Computed values

According to DFT-PBEsol, trigonal CdHgTe2 (P3m1, no. 156) (uniaxially strained by -2% along [11-20]) has an energy relative to the unstrained cell of 1.659 meV/atom and a uniaxial stress, positive in tension of -0.772 GPa. As measured, In0.5Ga0.5N (alloy, wurtzite, P63mc) has a band gap of 1.75 eV (film, 295 K, optical absorption). According to DFT-PBE, trigonal InGaN2 (P3m1, no. 156) (remark: doubtful: the gap is so narrow that the bands may be crossed or inverted) has a theoretical smallest direct gap of 0.133 eV. According to SCAN, LuYO3 (P3m1) (+2% biaxial strain in the (0001) plane) has a theoretical band gap of 4.60 eV. According to GFN1-xTB (tight binding), tetragonal Ga4P2AsSb (P-42m, no. 111) has an elastic constant C44 of 36.81 GPa, a Poisson's ratio (Hill average) of 0.297, a Vickers hardness (empirical estimate) of 4.490 GPa, a longitudinal speed of sound in a polycrystal of 4.741 km/s, a transverse speed of sound in a polycrystal of 2.547 km/s and an elastic Debye temperature of 292.1 K. According to DFT-PBE, tetragonal VZr2N3 (I4/mmm, no. 139) has a resistivity times mean free path, ρλ (mean over directions) of 10.53 10⁻¹⁶ Ω m², a resistivity times mean free path, ρλ (in the basal plane) of 8.049 10⁻¹⁶ Ω m² and a resistivity times mean free path, ρλ (along c) of 27.36 10⁻¹⁶ Ω m². Experiment gives ZnTe (F-43m) a shear modulus of 23 GPa (polycrystal, 298 K), a Young's modulus of 61 GPa (literature aggregate value), a C11 of 71.3 GPa (300 K), a C12 of 40.9 GPa (cubic) and a C44 of 31.15 GPa (cubic, single crystal, 298 K, constant E). At the PET-MAD-S 1.6 (machine-learned potential) level, ZnTe (F-43m) shows a shear modulus (Hill average) of 24.03 GPa, a Young's modulus (Hill average) of 61.63 GPa, an elastic constant C11 of 67.92 GPa, an elastic constant C12 of 36.83 GPa and an elastic constant C44 of 32.18 GPa. According to r²SCAN+D3(BJ), trigonal Sn3S5Se (P3m1, no. 156) (uniaxially strained by +3% along [0001]) has a hole mass (harmonic mean over directions) of 0.544 m_e, an energy relative to the unstrained cell of 1.485 meV/atom and a uniaxial stress, positive in tension of 0.684 GPa. According to PET-OMat-S (machine-learned potential), trigonal NbMoN2 (P3m1, no. 156) (remark: without LO-TO splitting) has a highest zone-center phonon frequency of 623 cm⁻¹.